Computed values

crystal  space group  system  method  remark  result  experimental value
tetragonal La3Fe2B2N3  I4/mmm  -  DFT-PBEsol  -  C13 97.48 GPa; C33 231.3 GPa; C44 68.11 GPa; largest atomic spin magnetic moment 1.393 μB; isotropic Poisson ratio (VRH) 0.321  -
trigonal BaRhBiO6  P312  neutral interstitial O (O(i)), 27-atom cell, from the pure elements  r²SCAN+D3(BJ)  -  energy of formation 0.64 eV  -
monoclinic Ta8Nb2C7S  Cc  far pair  DFT (r2SCAN)  -  closest separation of the S atom pair 5.490 Å  -
stannite copper zinc tin sulphide  -  -  DFT-PBEsol  -  C44 42.72 GPa; isotropic Poisson ratio (VRH) 0.329; longitudinal acoustic velocity (polycrystalline average) 5.080 km s⁻¹; polycrystalline shear wave velocity 2.565 km s⁻¹; Debye temperature ΘD from the average sound velocity 318.6 K  Cu2ZnSnS4 (I-4): Debye temperature = 294 K (polycrystal, calorimetric, relaxation calorimetry)
Y3Cu2Pd2Ga4  Cm  -  DFT (r2SCAN)  -  formation energy from the elements -0.69 eV/atom  -
tetragonal K2NaMnCl6  I4/m  neutral interstitial K (K(i)), 30-atom cell, from the pure elements  DFT-PBEsol  -  energy of formation -1.52 eV  -
monoclinic ordered In0.5Al0.5Cl3  C2  2D sheet, 2 layers  HISS  -  computed min. direct gap 6.145 eV  -
monoclinic ordered CdPtSi0.75Ge0.25  Pm  -  OFR2  -  DOS within ~0.4 eV of EF 0.318 states/eV per atom  -
monoclinic H2MnAsO5  C2/c  neutral As-site vacancy (V(As)), 36-atom cell, from the pure elements  hybrid DFT (HSE06)  not the ground state; doubtful  energy of formation 12.01 eV  -
(010)-oriented monoclinic BaScAuS3 surface  P2_1/m  7.8 Å film  DFT-PBEsol  -  γ_surf 0.51 J/m^2  -
(110)-oriented orthorhombic Cs2Pt3Te4 surface  Fmmm  12.1 Å film  HSEsol  -  electron work function 4.08 eV  -
(110)-oriented tetragonal Fe5Pt4Pd surface  P4/mmm  7.6 Å film  DFT (LDA)  doubtful: it includes the strain energy of another functional's geometry  γ_surf 2.93 J/m^2  -
(110)-oriented tetragonal Hf2PdCu surface  P4/mmm  6.9 Å film  DFT (r2SCAN)  -  γ_surf 1.83 J/m^2  -
monoclinic Pt4Ni3Al2  C2/m  neutral Ni-site vacancy (V(Ni)) (next to 4 Al and 8 Pt), 36-atom cell  DFT (r2SCAN)  -  DOS within ~0.4 eV of EF 0.675 states/eV per atom; spin polarization near the Fermi level -36.65 %; total spin moment per cell 6.637 μB; largest atomic spin magnetic moment 0.775 μB  -
(11-20)-oriented trigonal ordered Hg0.25Zn0.75S0.25Te0.75 surface  P3m1  8.5 Å film  HSE12s  -  computed bandgap energy 2.24 eV  -
orthorhombic ordered InP0.6Sb0.4  Imm2  -  DFT-PBEsol  -  average volume per atom 28.8 Å^3/atom  -
PtN2  Pa-3  (001) surface, 4.8 Å film  DFT (r2SCAN)  doubtful: the cell's symmetry or starting geometry may have kept it from a lower structure  distance between the top and bottom atomic planes of the slab 3.740 Å  -
tetragonal PtAgCuAl9  P4mm  neutral C at an interstitial site (C(i)), 48-atom cell, from the pure elements  N12  doubtful: it includes the strain energy of another functional's geometry  energy of formation 1.42 eV  -
trigonal AlGeO3  P-31m  -  DFT-PBEsol  -  formation energy from the elements -2.37 eV/atom  -
monoclinic V10Mn  C2/m  -  DFT-PBEsol  -  average volume per atom 12.6 Å^3/atom  -
monoclinic Cu2CdGeSe3S  Cm  -  DFT (r2SCAN)  -  formation energy from the elements -0.44 eV/atom  -
(11-20)-oriented trigonal MgLaNi2P2 surface  P-3m1  7.9 Å film  hybrid DFT (HSE06)  -  DOS within ~0.2 eV of EF 0.329 states/eV per atom  -
TaCl3Br  Immm  neutral Cl vacancy (1-fold site), 30-atom cell  HSE06+D3(BJ)  -  computed widest band gap in the vicinity of the Fermi level 1.286 eV; computed occupied-unoccupied gap 0.866 eV; total spin moment per cell 1 μB; largest atomic spin magnetic moment 0.357 μB  -
(010)-oriented orthorhombic SrLaAuSTe2 surface  Cmcm  7.2 Å film  r²SCAN+SOC  doubtful: it includes the strain energy of another functional's geometry  γ_surf 0.52 J/m^2  -